Calculated properties

rutile vanadium dioxide (space group P42/mnm); BLYP; magnetic moment: 0.33 μB per atom
tetragonal CrHf5N6 (space group P4/mmm), lattice parameters set to Hf5TiN6 values; SCAN; magnetic moment: 0.22 μB per atom
trigonal LiBS2 (lithium metathioborate) (space group P3m1), -1% uniaxial deformation along [0001]; PBEsol (remark: doubtful: the k-points may have missed a band edge, or a crossing of bands); average electron effective mass: 0.40 m_0
WZrS2Se2 (space group Pm); r²SCAN+D3(BJ); E_form: -1.05 eV per atom
AgIn2Bi (space group P4/mmm); LDA; mean atomic volume: 23.4 Å3/atom
InGa5As6 (space group Cm); PET-MAD-S 1.6 (machine-learned potential); mean atomic volume: 23.8 Å3/atom
tetragonal CoO6Sr2Te (space group I4/m); HSE06 (remark: doubtful: the run may have ended in a false, metastable or unconverged electronic or spin state); calculated band gap: 0.00 eV
HgMgS2 (space group P63mc); PET-OMAD-S (machine-learned potential); K0: 57 GPa
tetragonal Bi2O2Se (bismuth oxyselenide) (space group I4/mmm), +0.8% (001) biaxial strain; RPBE; calculated smallest direct gap: 1.450 eV
L12 FeNi3 (space group Pm-3m); PBEsol; mean atomic volume: 10.6 Å3/atom; vs experiment: volume 11.14 Å³/atom (diffraction)
trigonal Pt2Se6V (space group P-3m1); rev-vdW-DF2; density ρ: 8.108 g/cm³; average nearest-neighbour interatomic distance: 2.531 Å; lattice parameter along the a axis: 3.694 Å; c lattice constant: 15.85 Å; mean distance between the vanadium site and the 6 closest atoms: 2.555 Å
orthorhombic Ca2O6SnTi (space group Pmm2); PBE+U; average electron effective mass: 0.60 m_0
WSe2 (tungsten diselenide), 2D slab, +2% in-plane biaxial strain; r²SCAN; energy relative to the unstrained structure: 11.73 meV per atom; average in-plane stress σ2D (+ tensile, − compressive): 2.906 N/m
monoclinic HfS2Se2W (space group Pm), lattice parameters set to WMoS2Se2 values; optB88-vdW; density of states within about 0.4 eV of the Fermi energy: 0.506 states/eV per atom
monoclinic InN3Sc2 (space group C2/m), -0.8% (001) biaxial strain; LDA; lattice parameter along the a axis: 10.42 Å; b lattice parameter: 3.150 Å; c lattice constant: 9.043 Å; density ρ: 6.118 g/cm³; average nearest-neighbour interatomic distance: 2.189 Å; minimum first-shell coordination distance d_min of Sc: 2.159 Å
Pb2TaSnO6 (space group P4/mmm); PW91; density of states within about 0.2 eV of the Fermi energy: 0.372 states/eV per atom